Computed values

When the (11-22) face of hexagonal Ge1 N1 Na1 [P6_3mc, no. 186] is calculated with r2SCAN (remark: may be polar), the surface energy is 0.9 J/m2.
When rhombohedral Co1 O3 Ti1 [R3c, no. 161] is calculated with a switching path (energies and Berry phases in r2SCAN), the ideal switching field is 21.2 MV/cm.
We ran HSE06 on tetragonal Ge1 Se4 Si1 [I-4, no. 82] and found that its volume is 28 Å³/atom.
We ran Boltzmann equation in PET-MAD, on a structure that the potential relaxed and DFT didn't on hexagonal Cl1 Na1 [P6_3/mmc, no. 194] (temperature: 300) and found that its mean width of the phonons, as a share of their frequency, at 300 K by the Boltzmann equation in a learned potential is 4.49 %.
When orthorhombic Ni4 O6 Zn1 [Cmcm, no. 63] is calculated with r2SCAN, the density is 6.55 g/cm³, the energy above competing phases is 80 meV/atom, the cohesive energy is 4.53 eV/atom and the states at Fermi level is 0.18 per eV per atom.
We ran r2SCAN on TaIrSn [F-43m] and found that its electronic permittivity by r2SCAN is 16.60.
We ran r2SCAN on pyrite-type FeF2 (remark: the magnetic order is undecided) and found that its net moment is 0.0 μB/atom. As measured, FeF2 (amorphous) has a saturation moment per atom of 1.3 μB (film, approximate; saturated at high field, below 21 K, magnetization).
When Ca2HfO4 [Pbam] (temperature: 300) is calculated with Boltzmann equation in PET-MAD, on a structure that the potential relaxed and DFT didn't, the mean lattice thermal conductivity at 300 K by the Boltzmann equation in a learned potential is 7.81 W/(m K), the lattice thermal conductivity in its best direction at 300 K by the Boltzmann equation in a learned potential is 12.76 W/(m K), the lattice thermal conductivity in its worst direction at 300 K by the Boltzmann equation in a learned potential is 4.65 W/(m K), the ratio of the best direction's lattice thermal conductivity to the worst's at 300 K by the Boltzmann equation in a learned potential is 2.75, the mean lattice thermal conductivity with one isotope of each element at 300 K by the Boltzmann equation in a learned potential is 7.86 W/(m K) and the mean width of the phonons, as a share of their frequency, at 300 K by the Boltzmann equation in a learned potential is 2.14 %.
We ran HSE06 on tetragonal Al1 Ba4 Ga5 O12 Te1 [I-4, no. 82] (temperature: 300) and found that its lattice thermal conductivity in HSE06 at 300 K in the best direction is 1.73 W/(m K), its mean lattice thermal conductivity with one isotope of each element at 300 K by the Boltzmann equation in HSE06 is 1.73 W/(m K), its share of the heat-carrying phonons' scattering that is by four-phonon collisions at 300 K by the Boltzmann equation in HSE06 is 13.0 %, its free path beyond which half of the heat is carried at 300 K by the Boltzmann equation in HSE06 is 59.6 nm, its lattice thermal conductivity along a at 300 K by the Boltzmann equation in HSE06 is 1.73 W/(m K) and its lattice thermal conductivity along b at 300 K by the Boltzmann equation in HSE06 is 1.73 W/(m K).
When the (001) face of triclinic Ag1 Li1 Te6 [P1, no. 1] is calculated with r2SCAN+rVV10, the surface energy is 0.5 J/m2.
When AgNbO3 [Pbcm] is calculated with r2SCAN+rVV10, the bulk modulus is 159 GPa.
We ran r2SCAN on low-temperature monoclinic BaBiO3 [P2_1/c, no. 14] (temperature: 300) and found that its lattice thermal conductivity along c at 300 K by the Boltzmann equation in r2SCAN is 1.02 W/(m K). Experiment gives BaBiO3 (C2/m) a thermal conductivity of 1.6 W/(m K) (295 K).
We ran HSE06 on orthorhombic Be1 Ge1 P2 [Pna2_1, no. 33] and found that its computed least direct gap is 1.78 eV.
When cubic Ac1 Al2 La1 O6 [Fm-3m, no. 225] is calculated with r2SCAN, the electronic permittivity by r2SCAN is 4.30.
We ran HSE06 on Cs2Cu2SnSe4 [Ibam] and found that its volume is 30 Å³/atom.
We ran r2SCAN on orthorhombic As2 Li2 Si1 [Fdd2, no. 43] and found that its net moment is 0.0 μB/atom.